Simulation summary

Experiment gives FeNi (alloy, Fm-3m) an ordered moment of 2.6 μB (for Fe, neutron diffuse scattering).
Task: estimate the PBEsol result for intermetallic FeNi (R-3m, rhombohedral).
Answer: electronic DOS in a window of about ±0.2 eV centered on the Fermi energy 0.918 states/eV per atom, ⟨vF⟩ 3.473 10⁵ m/s, spin polarization around the Fermi energy -44.60 %, maximum local spin moment 2.379 Bohr magnetons and total energy with respect to the CsCl structure type -95.03 meV/atom

Q: What does r2SCAN give for WReO6 (P4/mmm)?
A: The electronic DOS in a window of about ±0.2 eV centered on the Fermi energy is 0.166 states/eV per atom.

Task: estimate the PW91 result for a free-standing 2D crystal of NbO2 (niobium oxide) (uniaxial Δa/a0 = +0.8%, with a the shortest lattice vector) (remark: doubtful: the cells may differ in a second way, such as a distortion that only some of them made, so their differences needn't come from the stated change).
Answer: electronic DOS in a window of about ±0.2 eV centered on the Fermi energy 0.682 states/eV per atom

Q: What does PBE give for TaNbRu5Ir (Pmm2)?
A: The electronic DOS in a window of about ±0.2 eV centered on the Fermi energy is 1.082 states/eV per atom.

Q: What does PBE give for intermetallic Ru2Co2CuAl3 (P2/m, monoclinic) (ε_biax = -1.5% in the (001) plane)?
A: The electronic DOS in a window of about ±0.2 eV centered on the Fermi energy is 0.934 states/eV per atom, the E_strain is 4.545 meV/atom and the average in-plane stress (σxx + σyy)/2 (tensile > 0) is -3.853 GPa.

Task: estimate the PBEsol result for delta′-Al3Li (Pm-3m, cubic).
Answer: electronic DOS in a window of about ±0.2 eV centered on the Fermi energy 0.327 states/eV per atom and ⟨vF⟩ 11.53 10⁵ m/s

Q: What does PBEsol give for intermetallic FePtPdNi (Pmmm, orthorhombic) (+2% strain along [010], no Poisson relaxation)?
A: The electronic DOS in a window of about ±0.2 eV centered on the Fermi energy is 0.858 states/eV per atom, the ⟨vF⟩ is 3.116 10⁵ m/s, the spin polarization around the Fermi energy is -54.48 %, the maximum local spin moment is 3.121 Bohr magnetons, the E_strain is 4.719 meV/atom and the uniaxial stress (tension positive) is 5.955 GPa.

Task: estimate the PBE result for LuTi5 (P6/mmm).
Answer: electronic DOS in a window of about ±0.2 eV centered on the Fermi energy 1.970 states/eV per atom